Compound & Symmetry & Method & Volume [Å³ per atom] & expt. \\
\hline
Pt$_2$HfSe$_3$S$_2$Te & Cm & optB88-vdW & 23.7 & - \\
CdZnTe2 & I-42d & DFT (PBEsol) & 31.0 & - \\
magnesium zinc cadmium telluride (Mg$_3$ZnCd$_2$Te$_6$) & Cm & r2SCAN meta-GGA & 33.3 & - \\
intermetallic AlIn$_3$ & Pm$\bar{3}$m & revPBE & 25.9 & - \\
Al2Ge2O7 & C2/c & DFT (PBEsol) & 11.6 & volume = 11.39 Å³/atom (diffraction) \\
bcc Sb & - & DFT (PBE) & 27.2 & Sb (R-3m): volume = 30.21 Å³/atom (299 K, diffraction) \\
Zr2TaRuO8 & Imm2 & SevenNet-0 (machine-learned potential) & 12.5 & - \\
Sn$_{12}$Si$_7$Ge & Pm & PET-OMat-S (machine-learned potential) & 29.8 & - \\
low quartz (SiO$_2$) & - & non-SCC DFTB (tight binding) & 12.3 & volume = 12.56 Å³/atom (diffraction) \\
sulvanite-type TaCu$_3$S$_4$ & - & DFT (PBEsol) & 20.2 & - \\
intermetallic Pt$_3$Au & C2/c & EAM (force field) & 16.2 & - \\
Ba4Ge2Se4Te3S & Pm & r2SCAN meta-GGA & 33.6 & - \\
intermetallic Pt$_2$Co$_2$Cu$_{11}$Ni & I4/mmm & EAM (force field) & 11.6 & - \\
La$_2$Be$_3$AsP$_3$ & P$\bar{6}$m2 & DFT (PBE) & 22.7 & - \\
InAlSc$_6$Y$_2$N$_{10}$ & Pm & SevenNet-0 (machine-learned potential) & 12.0 & - \\
orthorhombic CaCl$_2$ & Pnnm & r2SCAN meta-GGA & 28.1 & volume = 28.09 Å³/atom (diffraction) \\